DFT results

InGa2AlP4 (indium gallium aluminum phosphide) (Pm, #6) by DFT-PBEsol => formation energy -0.38 eV/atom
SnO2 (P6222) by hybrid DFT (HSE06) => calculated band gap 3.43 eV; vs experimental value: SnO2 (phase not stated): band gap = 3.5 eV (before swift heavy ion irradiation)
GaTe (gallium telluride), 2D sheet, uniaxial strain of +6% in the sheet plane, transverse to the shortest primitive vector, no Poisson relaxation by DFT-PBE => mean electron effective mass 0.11 m_e
Hf3Ni2Si3 (hafnium nickel silicide) (Cmcm, #63), under biaxial strain of +1.6% in the (010) plane by SevenNet-0 (machine-learned potential) => energy relative to the unstrained cell 3.097 meV/atom, mean in-plane stress, positive in tension 1.987 GPa
alpha-quartz silica (P3_221, #154), under biaxial strain of -1.5% in the (0001) plane by non-SCC DFTB (tight binding) => volume 11.9 Å³/atom; vs experimental value: unstrained SiO2 (P3221): volume = 12.56 Å³/atom (298 K, diffraction)
Hf2MoS5Se3W (Pm, #6) by rev-vdW-DF2 (remark: doubtful: it includes the strain energy of another functional's geometry) => formation energy -1.07 eV/atom
Br2CrMnS2, 2D sheet by DFT (r2SCAN) => density of states within about 0.2 eV of the Fermi level 0.292 states/eV per atom, spin polarisation near the Fermi level 100 %, largest spin moment on one atom 3.721 μB
wurtzite InAs (P63mc), -3% biaxial strain in the (0001) plane, other dimensions held by PET-OMat-S+D3(BJ) (machine-learned potential) => lowest optical phonon at the zone centre (negative if imaginary) 25.53 cm⁻¹
ordered Mg0.5Cd0.5Te (P3m1, #156), +1.5% shear, axes [1-100] and [0001] by DFT-PBE => hole mass (harmonic mean over directions) 0.303 m_e, energy relative to the unstrained cell 0.261 meV/atom, shear stress 0.159 GPa
InGa2N3 (indium gallium nitride) (Cm, #8), Cm ordering, 50% unlike pairs by HSE06@PBE => calculated band gap 1.77 eV
Hf2O7SSi2 (Cm, #8), +1.8% shear, axes [100] and [010] by DFT (r2SCAN) => mean distance to the nearest neighbour 1.740 Å, shortest distance from Si to its first shell of neighbours 1.615 Å, longest distance from Si to its first shell of neighbours 1.672 Å
BiMnSbTe4, 2D sheet by hybrid DFT (HSE06) => calculated band gap 1.26 eV
Li3FeN2 (lithium iron nitride) (Ibam, #72), uniaxial strain ∥ [010]: +2.4% by PET-OMat-S (machine-learned potential) => volume 9.2 Å³/atom
Au5Sn intermetallic (R32, #155), under biaxial strain of -0.8% in the (10-10) plane by DFT (LDA) (remark: doubtful) => energy relative to the unstrained cell 1.258 meV/atom
ordered Cs0.5Na1.5S (C2/m, #12) by PBEsol+D3(BJ) => formation energy -1.23 eV/atom
Cd4SeTe5Zn2 (Pmm2, #25) by DFT (LDA) => hole mass (harmonic mean over directions) 0.128 m_e